First-principles data

When vacancy-ordered double perovskite K2PtI6 [Fm-3m] is calculated with PET-OMat-S (machine-learned potential), the average volume per atom is 41.2 Å³/atom. In the lab, K2PtI6 (P4/mnc) shows a volume of 37.90 Å³/atom (diffraction).
We ran PBE on La2NiZnS6 [R-3] (under 1 GPa) and found that its average volume per atom is 19.8 Å³/atom.
We ran PBE on rock-salt BaTe (+1.2% [001] uniaxial strain) and found that its average volume per atom is 44.9 Å³/atom. Experiment gives unstrained BaTe (Fm-3m) a volume of 42.62 Å³/atom (diffraction).
When Y2Ga2AlInN6 [P1] (+1.5% [001] uniaxial strain) is calculated with PET-OMAD-S (machine-learned potential), the average volume per atom is 13.7 Å³/atom.
When rock-salt YS [Fm-3m] is calculated with r2SCAN, the average volume per atom is 21.1 Å³/atom. Measurements on it find a volume of 20.65 Å³/atom (diffraction).
We ran Tersoff (force field) on Ge2Si3 [Imm2] (+1% [001] uniaxial strain) and found that its average volume per atom is 21.1 Å³/atom.
We ran PBE on MnFeGa2F10 [C2/m] ((001) in-plane biaxial strain of +3%) and found that its average volume per atom is 13.8 Å³/atom.
When ZrGe [Cmcm] is calculated with RPBE, the average volume per atom is 22.1 Å³/atom.